Simulation summary

Compound & Space group & System & Theory & Remark & Calculated smallest direct gap [eV] & observed \\
\hline
GaSb & - & on the lattice of AlSb & MS2 & doubtful: the gap is so narrow that the bands may be crossed or inverted & 0.144 & unstrained GaSb (zincblende, F-43m): band gap 0.81 eV (4 K) \\
Ga$_{2}$AlAs$_{3}$ & P3m1 & on the lattice of Ga2AlP3 & PBE+D3(BJ) & - & 1.517 & - \\
AlGaO3 & R3c & -2% biaxial strain in the (11-20) plane & HSE06@PBE & - & 5.949 & AlGaO3 (alloy, R-3c): band gap 6.45 eV (film, XPS energy-loss onset) \\
Ga$_{3}$Al$_{2}$N$_{5}$ & I-4m2 & - & DFT (PBE) & - & 2.298 & Al0.4Ga0.6N (alloy, wurtzite, P63mc): band gap 4.22 eV (film, 295 K, optical transmission) \\
Hf$_{4}$Sn$_{2}$SiGeO$_{16}$ & P-4m2 & - & HSEsol & - & 5.014 & - \\
CaCdAsI & Pmm2 & at 1 GPa & WC & - & 1.357 & - \\
ZrS3 & P21/m & on the lattice of TiS3 & GW (G0W0@PBE) & doubtful: the step to a band edge, which was taken from another method's bands, may not hold here & 1.010 & unstrained ZrS3 (ZrSe3 type, P21/m): smallest direct gap 2.57 eV (single crystal, E perpendicular to b, optical absorption) \\
In$_{2}$GaAlS$_{6}$ & Cm & +2% biaxial strain in the (010) plane & HSE06@PBE & - & 2.469 & - \\
InAlO$_{3}$ & Cm & +1% biaxial strain in the (010) plane & DFT (PBE) & - & 1.907 & - \\
MgZnO$_{2}$ & R3m & +3% biaxial strain in the (0001) plane, other dimensions held & WC & - & 1.450 & MgZnO2 (alloy, P63mc): band gap 4.5 eV (film) \\
LiMgAlF$_{6}$ & P-31c & - & B3LYP & - & 10.16 & - \\
PbTiO3 & Pm-3m & on the lattice of PbSnO3 & GW (G0W0@LDA) & - & 2.732 & - \\
Ca$_{2}$ZnN$_{2}$ & I4/mmm & +2.4% biaxial strain in the (001) plane, other dimensions held & HSE06@PBE & - & 2.035 & unstrained Ca2ZnN2 (crystalline Ca2ZnN2, I4/mmm): smallest direct gap 1.9 eV (powder) \\
MgGe3O4 & I4mm & - & rev-vdW-DF2 & - & 2.064 & - \\
In2Ga3AlAs6 & P3m1 & - & PBE0 & - & 1.487 & - \\
tetragonal BaSrHf2O6 (barium strontium hafnium oxide) & P4/mmm, no. 123 & - & DFT-LDA & - & 3.575 & - \\